First-principles data

TaPt2Ni in I4/mmm
functional: WC
volume: 14.4 Å³/atom

CsRbMgCdSb2 in Pmm2, 1:1 superlattice
functional: HSEsol
volume: 34.3 Å³/atom

CrMoB in P4/nbm, 2:2 superlattice
functional: DFT (PBEsol)
volume: 10.6 Å³/atom

HfZrCu2SnSiP2 in P-4m2, 2:2 superlattice
functional: DFT (r2SCAN)
volume: 16.2 Å³/atom

TiRhCu2Ni2 in Imm2, 1:1 superlattice
functional: r2SCAN+rVV10
volume: 12.0 Å³/atom

Ti6ZnSn in P4/mmm, 2:2 superlattice
functional: MACE-MPA-0 (machine-learned potential)
volume: 17.1 Å³/atom

Fe4Ni2AlGa in P-4m2, 1 + 1 superlattice
functional: TPSS
volume: 11.5 Å³/atom

post-perovskite MgGeO3 in Cmcm
functional: MACE-MPA-0+D3(BJ) (machine-learned potential)
volume: 9.2 Å³/atom
lab value: MgGeO3 (C2/c): volume = 10.88 Å³/atom (293 K, diffraction)